Simulation summary

DFT (LDA) run on Ga2SbB3As6 (space group P3m1) finished: volume per atom = 16.8 Å3/atom
DFT-r2SCAN run on CCdTi2 MAX phase finished: volume per atom = 15.0 Å3/atom
PET-MAD-S 1.6 (machine-learned potential) run on simple cubic Bi finished: volume per atom = 34.5 Å3/atom [expt.: Bi (R-3m): volume = 35.39 Å³/atom (diffraction)]
r2SCAN+rVV10 run on H2NbO6Ta (space group R-3) finished: volume per atom = 8.9 Å3/atom
PET-OMAD-S (machine-learned potential) run on ordered Zr0.25Hf0.75Si (space group Pmm2) finished: volume per atom = 17.3 Å3/atom
DFT-PBE run on wurtzite CdS (space group P63mc) finished: volume per atom = 25.9 Å3/atom [expt.: volume = 25.12 Å³/atom (diffraction)]
PET-OMat-S (machine-learned potential) run on Lu8Te (space group P-62m), under uniaxial strain of -1% in the [11-20] direction finished: volume per atom = 28.7 Å3/atom [expt.: unstrained Lu8Te (P-62m): volume = 28.74 Å³/atom (diffraction)]
MACE-MPA-0+D3(BJ) (machine-learned potential) run on ordered Ga0.5Al0.5P (space group Cm), Cm site ordering, fraction of unlike pairs = 56% finished: volume per atom = 20.3 Å3/atom
DFT-PBE run on simple cubic Sn finished: volume per atom = 29.2 Å3/atom [expt.: Sn (I41/amd): volume = 27.05 Å³/atom (diffraction)]
PET-OMAD-S (machine-learned potential) run on PbSrTa2O6 (space group P4/mmm) finished: volume per atom = 13.1 Å3/atom
DFT-r2SCAN run on B2CoRe2 (space group P4/mbm) finished: volume per atom = 9.9 Å3/atom
DFT-r2SCAN run on Pb2GeSn (space group R3m) finished: volume per atom = 35.0 Å3/atom
DFT-PBEsol run on Pd3Rb2Se4 (space group Fddd) finished: volume per atom = 26.4 Å3/atom
vdW-DF-C09 run on 1T-PtS2 (remark: doubtful: it relaxed to a cell whose proportions differ from the given one's by over 8%) finished: volume per atom = 17.1 Å3/atom [expt.: volume = 18.26 Å³/atom (diffraction)]
PET-MAD-S 1.6 (machine-learned potential) run on elpasolite Rb2NaAlF6 (space group Fm-3m) finished: volume per atom = 14.1 Å3/atom
PET-OMat-S (machine-learned potential) run on ordered Ge0.5Si2.5N4 (space group R-3m), at p = 3 GPa finished: volume per atom = 8.6 Å3/atom